RuO2 in P4_2/mnm, No. 136, +3.6% shear strain between [110] and [001] / PBEsol (remark: doubtful: the average over energy may be far from the value at the Fermi level itself, and can even change the other way) / electronic density of states near the Fermi level (within about 0.2 eV): 0.586 states/eV per atom
AlTlPAs in P3m1, No. 156, on the lattice of InAlPAs / EV93 / theoretical bandgap energy: 0.35 eV
FrCs3I4 in Cmmm / r2SCAN (remark: without LO-TO splitting) / highest phonon wavenumber at q = 0 (without LO–TO splitting): 64 cm^-1
cristobalite-type PNO in I2_12_12_1, No. 24, +1% biaxial strain in the (010) plane / PET-MAD-S 1.6 (machine-learned potential) / lowest q = 0 optical phonon frequency ν_opt (minus sign if imaginary): 214.4 cm^-1 / κl,avg (300 K): 51.90 W/m·K / average lattice thermal conductivity of the isotopically pure crystal at 300 K: 51.96 W/m·K
ordered Ba0.5Sr0.5Al2S2Se2 in C222, No. 21 / HSE12s / hole effective mass (harmonic mean over directions): 0.793 m_e / Hill-averaged shear modulus GH: 19.97 GPa / E_Hill: 50.08 GPa / maximum phonon frequency at Γ (simulation cell): 492.8 cm^-1 / formation energy referenced to the Cccm phases of BaAl2S2Se2 and SrAl2S2Se2: 2.416 meV per atom / νH: 0.254
La3O2S in P-3m1, No. 164 / HSE12s / theoretical bandgap energy: 0.00 eV
LaCo2BGe in I4mm / LDA / atomic volume: 14.5 Å³ per atom
Ru2HfSi2 in I4/mmm, No. 139 / LDA (remark: doubtful: it includes the strain energy of another functional's geometry) / heat of formation: -0.72 eV per atom
ordered WS0.75Se1.25 in P3m1, No. 156, +2.4% biaxial strain in the (0001) plane, other dimensions held / GFN1-xTB (tight binding) (remark: doubtful: it relaxed to a cell whose proportions differ from the given one's by over 8%; without LO-TO splitting) / highest phonon wavenumber at q = 0 (without LO–TO splitting): 405 cm^-1
MnSr2O3 in Immm, No. 71 / PET-OMat-S (machine-learned potential) / lowest q = 0 optical phonon frequency ν_opt (minus sign if imaginary): 113.7 cm^-1
B3 AlSb / SCAN+rVV10 / atomic volume: 29.2 Å³ per atom [measured: volume 28.86 Å³/atom (diffraction)]
KGaAsH in P3m1 / evGW0@r2SCAN / theoretical bandgap energy: 2.33 eV
Mg2PtO4 in Imma / MVS / theoretical bandgap energy: 1.98 eV
IrCoSb2Te2 in P2_1, No. 4 / HSE06 / theoretical density: 9.863 g/cm3 / average nearest-neighbor distance ⟨dNN⟩: 2.585 angstrom / cell length a: 6.314 angstrom / cell parameter along the b axis: 6.324 angstrom / unit-cell edge length c: 6.323 angstrom / conventional-cell β: 90.27 deg
GaAlAg3Sr in P6_3/mmc, No. 194 / SCAN+rVV10 (remark: doubtful) / electronic density of states near the Fermi level (within about 0.4 eV): 0.408 states/eV per atom
ScGeSe3 in Cmc2_1, No. 36 / r2SCAN+rVV10 / electronic density of states near the Fermi level (within about 0.2 eV): 0.232 states/eV per atom
TaTi5N6 in P-3m1, No. 164 / HSE06 / theoretical bandgap energy: 0.00 eV
InSbTe3 in R3m, No. 160, +4.5% shear strain between [1-100] and [0001] / rVV10 / lowest q = 0 optical phonon frequency ν_opt (minus sign if imaginary): 29.88 cm^-1
Sc2SnSe in R-3m / PET-OMat-S (machine-learned potential) / lowest q = 0 optical phonon frequency ν_opt (minus sign if imaginary): 99.82 cm^-1
Mg6NiPtPd4 in I4/mmm, +0.8% uniaxial strain along [001] / AM05 / electronic density of states near the Fermi level (within about 0.4 eV): 0.310 states/eV per atom
Al3NP2 in P-4m2, No. 115, -1.5% uniaxial strain along [001] / PBEsol / ΔE vs. the undeformed cell: 0.833 meV per atom / uniaxial tensile stress (negative in compression): -1.040 GPa
PbSeS in Ima2, No. 46 / PBEsol / maximum phonon frequency at Γ (simulation cell): 374.0 cm^-1
GaInCdSe2Te2 in C2, No. 5 / HSEsol / theoretical bandgap energy: 1.75 eV
half-Heusler ZnLiP / HSE06@PBE / theoretical min. direct gap: 2.623 eV
AuLaNaP in F-43m, No. 216 / PBEsol / lowest q = 0 optical phonon frequency ν_opt (minus sign if imaginary): 83.77 cm^-1 / birefringence (ne − no): 0.000
TlLaS2 in R-3m, No. 166 / PBEsol / C13: 32.76 GPa / C33: 64.21 GPa / C44: 25.86 GPa / νH: 0.286 / longitudinal sound speed in the polycrystalline material: 3.567 km s⁻¹ / vt (polycrystal): 1.953 km s⁻¹
AlB2PAs2 in Imm2, No. 44, +3.6% uniaxial strain along [010], other dimensions held / PBEsol / ΔE vs. the undeformed cell: 14.56 meV per atom / uniaxial tensile stress (negative in compression): 8.076 GPa
SnBaLi2O4 in I-42m, No. 121 / LDA / one-third of the trace of the high-frequency dielectric tensor: 3.744 / directionally averaged long-wavelength refractive index: 1.935 / birefringence (ne − no): 0.042
CdIn2O4 in P-42m / HSEsol / theoretical bandgap energy: 2.06 eV
Cs3ClBr2 in P-3m1, No. 164 / PBEsol / atomic volume: 44.7 Å³ per atom
Sn7C in P-43m, No. 215 / optB88-vdW / atomic volume: 30.7 Å³ per atom
V5Cu in Cmmm / HSE06 (remark: without LO-TO splitting) / highest phonon wavenumber at q = 0 (without LO–TO splitting): 315 cm^-1